DFT results

crystal; symmetry; case; theory; remark; result; measured
NiCu3; Pm-3m; -; DFT-r2SCAN; -; bulk modulus B 179 GPa; -
Ca2NiWO6; P21/c; -; DFT-PBE; -; ΔHf -2.32 eV atom⁻¹; -
Be2OF2; P-6m2; -; DFT-HSE06; -; calculated band gap Eg 9.77 eV; -
Cs2MnAuF8; P-1; -; r²SCAN+U+rVV10; -; mass per unit volume 5.28 g/cm^3; -
BaSiP2; C2/c; -; r²SCAN+rVV10; -; "mass per unit volume 3.80 g/cm^3; ΔE vs. competing phases 55 meV atom⁻¹; E_coh 4.37 eV atom⁻¹"; -
beta-Co2(OH)3Cl; -; -; DFT-r2SCAN; -; "maximum local magnetic moment 2.60 μ_B; magnetisation μ0M 0.36 T; energy by which FM order is favored over the best competing order -6 meV per magnetic atom"; -
La2BrCl2; C2/m; -; DFT-r2SCAN; -; optical dielectric constant calculated with r2SCAN 9.05; -
Cu2Sb-type MnZnSb; P4/nmm; -; DFT-r2SCAN; -; volume 18.4 A^3/atom; -
CoMoCl5; C2/m; double counting: following, kelvin: 600; PBEsol+DMFT at 600 K; -; smaller of the magnetic-ion shares of the valence and conduction band edge states in DMFT, taken as 0 when no gap exists or a wide band sets it 46 %; -
PaPt2; I4/mmm; -; DFT-r2SCAN; -; "mass per unit volume 17.43 g/cm^3; ΔE vs. competing phases 126 meV atom⁻¹; E_coh 6.94 eV atom⁻¹; DOS(EF) 0.67 per eV per atom"; -
Li2NiO3; C2/m; ISPIN = 1; r²SCAN+U; -; volume 7.9 A^3/atom; -
Rb3Mn2F7; I4/mmm; -; r²SCAN+U; -; bulk modulus B 52 GPa; -
VWC2; P6_3/mmc; -; DFT-PBE; -; "mass per unit volume 11.04 g/cm^3; ΔE vs. competing phases 162 meV atom⁻¹; E_coh 7.55 eV atom⁻¹; DOS(EF) 0.48 per eV per atom"; -
BaZnBiSb; I4/mmm; -; DFT-r2SCAN; -; ΔHf -0.71 eV atom⁻¹; -
TbPdGe2; Immm; -; DFT-r2SCAN; 4f levels left out; calculated band gap Eg 0.00 eV; -
SiB6O11; C2; compare: mixture; DFT-PBEsol; -; "V_PBEsol 23.06 A^3/atom; PBEsol formation energy -2.485 eV atom⁻¹"; -
SnWO4; Cmcm; -; r²SCAN+U; -; volume 18.5 A^3/atom; SnWO4 (Pnna): volume 13.65 Å³/atom (diffraction)
Mg2Cd3Pb4; I4/mmm; -; DFT-r2SCAN; -; volume 25.8 A^3/atom; -
SrTeO3; P2_13; -; DFT-r2SCAN; -; volume 17.9 A^3/atom; SrTeO3 (C2): volume 17.89 Å³/atom (295 K, diffraction)
AgScTe2; P3m1; -; DFT-HSE06; -; "calculated direct band gap 1.87 eV; mass per unit volume 5.77 g/cm^3"; -
FeF2; C2/m; -; r²SCAN+U; -; volume 12.6 A^3/atom; FeF2 (P42/mnm): volume 12.16 Å³/atom (diffraction)
PtAu2Cl4; C2/m; -; r²SCAN+rVV10; -; magnetic moment 0.00 μB/atom; -
Li2BeH4; P-42c; -; DD-RSH-CAM; -; calculated band gap Eg 8.41 eV; -
FrFeSn2O6; P2/c; -; r²SCAN+U; -; mass per unit volume 5.42 g/cm^3; -